{"compound": "magnesium mercury antimonide (Mg5Hg4Sb)", "space_group": "P4/mmm, No. 123", "method": "r2SCAN+rVV10", "D_calc [g/cm^3]": 8.29, "decomposition energy (negative if stable) [meV/atom]": 77, "E_coh [eV atom⁻¹]": 1.70, "N(EF) [per eV per atom]": 0.31}
{"compound": "potassium tantalum vanadium oxide (K3Ta3V2O14)", "space_group": "P31m, No. 157", "method": "an optimally tuned hybrid (PBE-based)", "optimally tuned αSR [%]": 24.7, "Wannier spread Ω of the orbital used for tuning [Å²]": 1.13}
{"compound": "Sr3Bi2O3Te3", "space_group": "R3m", "method": "r2SCAN+rVV10", "ΔEf [eV atom⁻¹]": -1.75}
{"compound": "potassium copper niobium sulfide (K2CuNbS4)", "space_group": "C2, No. 5", "method": "HSE", "calculated band gap [eV]": 2.74}
{"compound": "K-In-Bi compound K4In13Bi10", "space_group": "I-43m, No. 217", "system": "element: K", "method": "PBEsol, harmonic", "lowest non-acoustic phonon frequency at Γ using the PBEsol functional (negative values denote imaginary modes) [cm-1]": 16, "PBEsol wavenumber of the highest mode at q = 0 with no LO-TO correction [cm-1]": 158, "minimum phonon wavenumber over wave vectors that double the unit cell (DFT-PBEsol, negative when imaginary) [cm-1]": 8, "PBEsol frequency of the most unstable phonon mode (negative, or 0 if no mode is unstable) [cm-1]": 0, "highest phonon frequency calculated with PBEsol [cm-1]": 159, "centroid of the PBEsol phonon density of states [cm-1]": 79}
{"compound": "Ti2O3F", "space_group": "Pnnm, No. 58", "method": "r2SCAN+rVV10", "smallest principal value of ħω_p [eV]": 1.16, "solar absorptivity of a planar surface [%]": 63, "−Re(ε)/Im(ε) at a wavelength of 633 nm": 1.01, "reflectance (633 nm) [%]": 43, "variation of reflectance R with polarisation at 633 nm [points]": 66}
{"compound": "rock-salt ScSb", "space_group": "Fm-3m", "method": "r2SCAN+rVV10", "volume [Å³ per atom]": 25.1, "measured": "volume 24.87 Å³/atom (diffraction)"}
{"compound": "potassium sodium silver chloride (KNa2Ag2Cl5)", "space_group": "I4/mmm, No. 139", "method": "GGA-PBEsol", "remark": "without LO-TO splitting", "highest-frequency Γ mode without LO–TO splitting [cm-1]": 258}
{"compound": "PaRu2P2", "space_group": "P-3m1", "method": "r²SCAN", "ΔEf [eV atom⁻¹]": -0.95}
{"compound": "Mn-Cu-In-Sn compound Mn2Cu4InSn", "space_group": "R-3m, No. 166", "method": "r2SCAN, from the Fermi surface", "average plasma frequency ωp [eV]": 6.41}
{"compound": "Li-Sr-Ir compound Li6SrIr3", "space_group": "P-62m, No. 189", "method": "r²SCAN", "ΔEf [eV atom⁻¹]": -0.09}
{"compound": "Zn2PoO3Cl2", "space_group": "Pnma, No. 62", "method": "r2SCAN+rVV10", "remark": "without LO-TO splitting", "highest-frequency Γ mode without LO–TO splitting [cm-1]": 706}
{"compound": "PdTeSe", "space_group": "P-3m1, No. 164", "method": "linear response in PBEsol", "total EPC strength": 0.50}
{"compound": "Na2AgAsCl6", "space_group": "R3, No. 146", "method": "r2SCAN+rVV10", "min ω_opt(Γ) [cm-1]": 57, "wavenumber of the highest vibrational mode at the Brillouin zone center with TO–LO splitting [cm-1]": 284}
{"compound": "Li-Ni-Sn compound LiNi3Sn2", "space_group": "P6/mmm, No. 191", "method": "r²SCAN", "300 K resistivity of 8-nm-wide square nanowires calculated with the r²SCAN functional [micro-ohm cm]": 11.5}
{"compound": "CuScTe2", "space_group": "P63mc", "method": "a calculation of effective masses (r2SCAN on HSE06's structure, without spin-orbit coupling)", "average hole effective mass [mₑ]": 0.381, "conduction-band density of states effective mass [mₑ]": 3.339, "lightest principal electron mass [mₑ]": 0.56, "effective electron mass mn* in the direction of largest mass [mₑ]": 3.18, "vertical energy gap from the conduction band edge to the next band up [eV]": 0.10, "hole DOS mass [mₑ]": 0.597}